Formula & Symmetry & System & Method & Remark & Result & lab value \\
\hline
hexagonal Ti₄InN₃ & P6₃/mmc, no. 194 & - & DFT-PBEsol & - & average volume per atom 11.6 Å^3/atom & - \\
orthorhombic Si₄Ge₃Sn & Cmm2, no. 35 & - & HSEsol & - & calculated minimum vertical band gap 0.552 eV; median of the energy distribution of optical transitions 4.008 eV & - \\
rhombohedral Ta₂V₃Rh & R-3m, no. 166 & - & hybrid DFT (HSE06) & without LO-TO splitting & maximum zone-center phonon frequency (no LO-TO splitting) 385 cm^-1 & - \\
LiLa2RuO6 & C2/m & - & DFT-PBEsol & - & maximum local spin moment 1.440 μB & LiLa2RuO6 (P21/c): ordered moment 2.2 μB (for Ru, give or take 0.2, by neutron diffraction) \\
orthorhombic Pt₃Fe₂Ni₂ & Imm2, no. 44 & at 15 GPa & hybrid DFT (HSE06) & - & net magnetic moment μ 1.30 μ_B/atom & - \\
triclinic Li₂ZnBr₂I₂ & P1, no. 1 & - & DFT (r2SCAN) & - & B0 14 GPa & - \\
Fe3GaAl2 & P4/mmm & - & DFT-PBEsol & - & maximum local spin moment 0.720 μB; orbital moment of the most magnetic element 0.040 μB; G_Hill 103.8 GPa; isotropic Young's modulus in the Voigt–Reuss–Hill (VRH) scheme 263.9 GPa; c11 272.4 GPa; c12 151.5 GPa & - \\
tetragonal VRe₈ & I4/mmm, no. 139 & - & hybrid DFT (HSE06) & - & calculated band gap 0.00 eV & - \\
monoclinic C₆H₉N₃S₂ & P2₁, no. 4 & +2.4% biaxial strain in the (001) plane, other dimensions held & rVV10 & doubtful: the cell isn't fully relaxed & conduction-band effective mass 1.99 m_0 & - \\
rhombohedral NiCd₆ & R-3m, no. 166 & on the lattice of NiAg6 & DFT (LDA) & - & calculated band gap 0.00 eV & - \\
orthorhombic RbAuO₂ & Cmcm, no. 63 & - & DFT-PBEsol & doubtful & E_f -0.76 eV/atom & - \\
monoclinic V₂Au & C2/m, no. 12 & - & r²SCAN+SOC & - & average DOS within approximately ±0.2 eV of the Fermi level 0.935 states/eV per atom & - \\
CsKInBi & R3m & at 0.5 GPa & DFT (r2SCAN) & - & calculated band gap 0.59 eV & - \\
orthorhombic Ca₂Pt₂Zn & Immm, no. 71 & - & PET-OMat-S (machine-learned potential) & - & average volume per atom 21.5 Å^3/atom & - \\
tetragonal Zr₈W & I4/mmm, no. 139 & - & HISS & - & calculated band gap 0.00 eV & - \\
trigonal Ta₄Sb₂AsP & P-3m1, no. 164 & - & DFT-PBEsol & - & average DOS within approximately ±0.2 eV of the Fermi level 0.544 states/eV per atom; G_Hill 42.47 GPa; isotropic Young's modulus in the Voigt–Reuss–Hill (VRH) scheme 116.7 GPa; c11 175.9 GPa; c12 142.7 GPa; c13 141.9 GPa & - \\